## ScAgZnAl in F-43m, +3% biaxial strain in the (001) plane
DFT-HSE06 results
V/N: 18 A^3/atom

## trigonal AlC₂W in P3m1, trigonal
TM results
V/N: 12 A^3/atom

## tetragonal AuCuPt₂ in P4/mmm, tetragonal
EAM (force field) results
V/N: 14 A^3/atom

## cubic cesium cadmium chloride in Pm3̄m, cubic
LAK results
V/N: 30 A^3/atom
experiment: volume = 28.12 Å³/atom (diffraction)

## CuInTe2 in R3m
r2SCAN+D3(BJ) results
V/N: 30 A^3/atom
experiment: CuInTe2 (I-42d): volume = 29.33 Å³/atom (diffraction)

## monoclinic AlInTe₃ in C2/m, monoclinic
r2SCAN+D3(BJ) results
V/N: 34 A^3/atom

## trigonal Pb₄SSeTe₂ in P3m1, trigonal
TM results
V/N: 38 A^3/atom

## cubic CuNi₄Sc in F4̄3m, cubic, at 2 GPa
HISS results
V/N: 12 A^3/atom

## trigonal CuLaPt₂Si₂ in P3̄m1, trigonal
DFT-r2SCAN results
V/N: 18 A^3/atom

## cubic Co₄HfSc in F4̄3m, cubic
r2SCAN+rVV10 results
V/N: 13 A^3/atom

## rhombohedral Bi₂CaZr in R3̄m, rhombohedral, -1.2% uniaxial strain along [1-100]
DFT-PBEsol results
V/N: 29 A^3/atom

## tetragonal AgPd₂Pt in P4/mmm, tetragonal
EAM (force field) results
V/N: 15 A^3/atom